Crystal  Space group  Case  Theory  Remark  Result  expt.
tetragonal AlBP₂  P4̄m2, tetragonal  -  HSE06 hybrid DFT  -  calculated energy band gap 1.33 eV  -
rhombohedral Pb₂Zn₃S₃Te₂  R3m, rhombohedral  -  r2SCAN meta-GGA  -  ΔHf -0.55 eV/atom  -
Cu2ZnSnS4  I-42m  -1.5% uniaxial strain along [100]  r2SCAN meta-GGA  -  cell length c 10.91 Å; mass per unit volume 4.619 g/cm^3; avg. NN distance rNN 2.318 Å; minimum first-shell distance around Zn 2.345 Å; distance from zinc to the furthest atom in its first coordination sphere 2.345 Å; average lateral strain 0.589 %  unstrained Cu2ZnSnS4 (kesterite, I-42m): a = 5.427, c = 10.848 Å (powder, X-ray diffraction), density 4.567 g/cm³ (powder, X-ray density, X-ray diffraction)
BaSrSn2N4  I-4  -1% uniaxial strain along [110]  r2SCAN meta-GGA  -  lowest zone-center optical phonon frequency (negative if imaginary) 105.7 cm^-1; ε∞ (isotropic average) 6.050; static refractive index n(0) averaged over directions 2.460  -
ScZrRuFe  F-43m  -  DFT (PBEsol)  -  lowest zone-center optical phonon frequency (negative if imaginary) 183.1 cm^-1  -
MgBeZn2Te4  P3m1  -  SevenNet-0 (machine-learned potential)  without LO-TO splitting  maximum zone-center phonon frequency (no LO-TO splitting) 415 cm^-1  -
BaSrH3Br  C2/m  -  r2SCAN meta-GGA  without LO-TO splitting  maximum zone-center phonon frequency (no LO-TO splitting) 1016 cm^-1  -
tetragonal VPd₂Cu  P4/mmm, tetragonal  -  PET-OMAD-S (machine-learned potential)  -  VRH shear modulus G 76.47 GPa; isotropic Young's modulus in the Voigt–Reuss–Hill (VRH) scheme 202.1 GPa; elastic stiffness coefficient c11 302.2 GPa; elastic stiffness coefficient c12 101.4 GPa; elastic stiffness coefficient c13 162.3 GPa; elastic stiffness coefficient c33 241.3 GPa  -
InGa3AsBi3  Amm2  +1% biaxial strain in the (001) plane  r²SCAN+rVV10  -  cell volume per atom 30.9 Å³ per atom  -
Cu2HgSnSe2Te2  C2  -  PET-OMAD-S (machine-learned potential)  -  compression modulus 53 GPa  -
monoclinic LuWO₄  P2/c, monoclinic  at 20 GPa  BEEF-vdW  -  D(E) averaged from about 0.4 eV below to about 0.4 eV above EF 0.498 states/eV per atom  -
In4Al3Sb6As  R3m  -  PET-OMAD-S (machine-learned potential)  -  cell volume per atom 31.2 Å³ per atom  -
Co2STe  P-4m2  -  HSE06 hybrid DFT  -  ΔHf 0.02 eV/atom  -
1T-HfSe2  P-3m1  -1% uniaxial strain along [0001]  r²SCAN+D3(BJ)  -  lowest zone-center optical phonon frequency (negative if imaginary) 107.2 cm^-1; average κL at 300 K 9.211 W/m·K; lattice contribution to the thermal conductivity normal to the c axis at 300 K 12.44 W/m·K; lattice thermal conductivity parallel to c (300 K) 2.761 W/m·K; average lattice thermal conductivity of the isotopically pure crystal at 300 K 9.313 W/m·K  -
rhombohedral ScAsO₃  R3m, rhombohedral  -  DFT (PBEsol)  -  static refractive index n(0) averaged over directions 2.021; signed birefringence (nε − nω) -0.137  -
Cr3MnIn2  P4mm  -  MACE-MPA-0 (machine-learned potential)  -  VRH shear modulus G 59.64 GPa; isotropic Young's modulus in the Voigt–Reuss–Hill (VRH) scheme 145.6 GPa; elastic stiffness coefficient c11 160.1 GPa; elastic stiffness coefficient c12 50.08 GPa; elastic stiffness coefficient c13 61.99 GPa; elastic stiffness coefficient c33 118.0 GPa  -
L12 TiNi3  Pm-3m  -  PBEsol+DMFT  -  calculated energy band gap 0.00 eV  -
HgTe  F-43m  -  r2SCAN meta-GGA  without LO-TO splitting  maximum zone-center phonon frequency (no LO-TO splitting) 101 cm^-1  HgTe (zinc blende, F-43m): highest zone-centre phonon 116 cm⁻¹ (film, 1.5 K, resonant Raman scattering)
monoclinic ZrTeS₄  P2/m, monoclinic  -  HSE06+D3  -  calculated energy band gap 1.51 eV  -
tetragonal ZnGdPtGe₂  I4̄m2, tetragonal  on the lattice of MgGdPtGe2  r2SCAN meta-GGA  without LO-TO splitting  maximum zone-center phonon frequency (no LO-TO splitting) 236 cm^-1  -
rhombohedral BiAsSe₃  R3m, rhombohedral  at 3 GPa  r²SCAN+D3(BJ)  -  calculated smallest direct gap 0.386 eV  -
Mg2Si  Fm-3m  +3% shear strain between [001] and [110]  v2-sregTM  -  calculated energy band gap 0.16 eV  unstrained Mg2Si (antifluorite, Fm-3m): band gap 0.77 eV (0 K)
orthorhombic NbMnIrNi  Pmmm, orthorhombic  -  DFT (PBEsol)  without LO-TO splitting  maximum zone-center phonon frequency (no LO-TO splitting) 259 cm^-1  -
monoclinic Na₂In₂SeTe₃  C2, monoclinic  -  optPBE-vdW  -  average electron effective mass 0.20 m₀  -